Simulation summary

Calculations on the (10-11) Ba$_{2}$N surface (R-3m) (16.8 Å slab) with PET-MAD-S 1.6 (machine-learned potential) yield a surface energy of 0.31 J/m2.
With vdW-DF-cx, we obtain for Sr$_{2}$MgCu$_{3}$As$_{4}$ (P-4m2) a density of states within about 0.4 eV of the Fermi level of 0.172 states/eV per atom.
With rMS-RPBEl, we obtain for neutral calcium on the thallium site (Ca_{Tl}) in Ca₃TlN (Pm-3m, #221) (40-atom supercell) (remark: doubtful) a density of states within about 0.4 eV of the Fermi level of 0.597 states/eV per atom.
Calculations on MoWTl2O8 (Immm) with PBEsol yield an energy of formation of -1.47 eV/atom.
Calculations on Ta substituting for Bi in skippenite (Bi2Se2Te) (R-3m) (1 in 14) with r2SCAN yield a calculated widest gap near the Fermi level of 1.249 eV and a calculated gap between filled and empty levels of 0.000 eV. In the lab, undoped Bi2Se2Te (alloy, R-3m) shows a band gap of 0.25 eV (ARPES at 10-80 K).
With SCAN, we obtain for rocksalt HgTe (Fm-3m) a density of states within about 0.4 eV of the Fermi level of 0.536 states/eV per atom.
With AM05, we obtain for the (10-11) surface of Cu7In6 (R-3m) (13.3 Å film) a density of states within about 0.2 eV of the Fermi level of 0.302 states/eV per atom.
With SevenNet-l3i5 (machine-learned potential), we obtain for VPd$_{2}$Zn (P4/mmm) an energy of formation of -0.38 eV/atom.
Calculations on the (11-20) CdS surface (R3m) (8.2 Å slab) with N12-SX yield an electron affinity of 3.67 eV. Measurements on CdS (P63mc) find an electron affinity of 4.5 eV (approximate value).
Calculations on the (001) HgPb$_{2}$Br$_{4}$ surface (C2/m) (7.2 Å slab) with HSE12s yield an ionization energy of 6.75 eV.
With MS1, we obtain for Pb$_{\mathrm{Sn}}$ in SrIrZnSn (R3m) (substitution level 1/8) a density of states within about 0.4 eV of the Fermi level of 0.433 states/eV per atom.
With r2SCAN, we obtain for La$_{3}$Au$_{2}$Ag$_{3}$ (P-62m) a density of states within about 0.4 eV of the Fermi level of 0.729 states/eV per atom.